DFT (r2SCAN) gives BaSrY2S5 [C2/m] a net magnetization of 0.00 μB/atom. r²SCAN+rVV10 gives Ga2Te [P4/nmm] a D<sub>calc</sub> of 6.26 g/cm³, a signed distance to the hull of all other phases (positive above) of 228 meV per atom, a cohesive energy (E<sub>coh</sub>) of 2.91 eV/atom and a density of states at the Fermi level of 0.42 per eV per atom. DFT (r2SCAN) predicts that VPd<sub>3</sub>S [Cc] has a maximum local magnetic moment of 1.81 μ_B, a volume magnetization μ<sub>0M</sub> of 0.00 T, a magnitude of the spin polarization at the Fermi level of 0.00 % and a ferromagnetic stabilization energy relative to the lowest competing magnetic order of -42 meV per magnetic atom. r²SCAN+rVV10 gives ZnAl2GeSe6 [P21212] an average volume per atom of 24.5 Å³ per atom. DFT (r2SCAN) predicts that Ca<sub>7</sub>LaCo<sub>8</sub>N<sub>8</sub> [I-4m2] has a D<sub>calc</sub> of 4.58 g/cm³, a signed distance to the hull of all other phases (positive above) of 24 meV per atom, a cohesive energy (E<sub>coh</sub>) of 4.67 eV/atom and a density of states at the Fermi level of 0.29 per eV per atom. r²SCAN+rVV10 gives ZnAlPO [P1] a D<sub>calc</sub> of 3.79 g/cm³, a signed distance to the hull of all other phases (positive above) of 118 meV per atom and a cohesive energy (E<sub>coh</sub>) of 4.47 eV/atom. DFT (r2SCAN) predicts that Cr2Pd2Pt [I4/mmm] has a heat of formation of -0.29 eV/atom. r²SCAN+U predicts that Ni<sub>2</sub>MnGeO<sub>6</sub> [R3] has a maximum local magnetic moment of 2.56 μ_B, a volume magnetization μ<sub>0M</sub> of 0.12 T and a ferromagnetic stabilization energy relative to the lowest competing magnetic order of -42 meV per magnetic atom. DFT (r2SCAN) gives SrGa<sub>4</sub>O<sub>7</sub> [C2/c] an average volume per atom of 14.2 Å³ per atom. In the lab, SrGa4O7 (C2/c) shows a volume of 14.11 Å³/atom (diffraction). DFT (r2SCAN) predicts that LaTi<sub>4</sub>Pd<sub>2</sub> [Cmmm] has a heat of formation of -0.40 eV/atom. DFT (r2SCAN) gives Al<sub>2</sub>RhO<sub>5</sub> [P4/mmm] a D<sub>calc</sub> of 4.46 g/cm³, a signed distance to the hull of all other phases (positive above) of 283 meV per atom, a cohesive energy (E<sub>coh</sub>) of 5.50 eV/atom and a density of states at the Fermi level of 0.10 per eV per atom. r²SCAN+rVV10 predicts that aluminum sulfide (Al<sub>2</sub>S<sub>3</sub>) [R3m] has a net magnetization of 0.00 μB/atom. r²SCAN+U gives SrNiO(BO<sub>3</sub>) [Pnma] a modulus of rigidity (G) of 53 GPa and an elastic modulus of 138 GPa. DFT (r2SCAN) gives Mn<sub>5</sub>AgGe<sub>4</sub> [P4/nmm] (remark: the magnetic order is undecided) a net magnetization of 0.00 μB/atom. r²SCAN+rVV10 predicts that Ba<sub>3</sub>Mn<sub>2</sub>As<sub>2</sub>Te<sub>2</sub> [Pnma] has a D<sub>calc</sub> of 5.45 g/cm³, a signed distance to the hull of all other phases (positive above) of 216 meV per atom and a cohesive energy (E<sub>coh</sub>) of 4.03 eV/atom. DFT (r2SCAN) gives ThMnAsN [P4/nmm] an average volume per atom of 19.0 Å³ per atom. r²SCAN+U gives YCoB<sub>2</sub>O<sub>6</sub> [P2<sub>1</sub>2<sub>1</sub>2<sub>1</sub>] a heat of formation of -2.68 eV/atom. r²SCAN+U gives ErNi2ScO5 [P-1] a heat of formation of -2.74 eV/atom. r²SCAN+U gives VO2(B) [C2/m] a maximum local magnetic moment of 1.06 μ_B, a volume magnetization μ<sub>0M</sub> of 0.34 T, a magnitude of the spin polarization at the Fermi level of 100 % and a ferromagnetic stabilization energy relative to the lowest competing magnetic order of 7 meV per magnetic atom. DFT (r2SCAN) predicts that Ba3HfO5 [P4/nmm] has a D<sub>calc</sub> of 6.89 g/cm³, a signed distance to the hull of all other phases (positive above) of 11 meV per atom and a cohesive energy (E<sub>coh</sub>) of 6.23 eV/atom. DFT (r2SCAN) predicts that Mn<sub>4</sub>GaGe<sub>3</sub> [R3] has a signed distance to the hull of all other phases (positive above) of 90 meV per atom and a density of states at the Fermi level of 0.56 per eV per atom. r²SCAN+rVV10 predicts that MoTcBr<sub>7</sub> [P2/c] has a D<sub>calc</sub> of 4.86 g/cm³, a signed distance to the hull of all other phases (positive above) of 8 meV per atom and a cohesive energy (E<sub>coh</sub>) of 3.21 eV/atom. DFT (r2SCAN) gives a Mn<sub>3</sub>Cu<sub>2</sub>(105) slab [I4/mmm] a WF of 4.31 eV. DFT (r2SCAN) gives Zr<sub>3</sub>Ti<sub>2</sub>Mn<sub>3</sub> [P6<sub>3</sub>/mcm] a heat of formation of -0.05 eV/atom.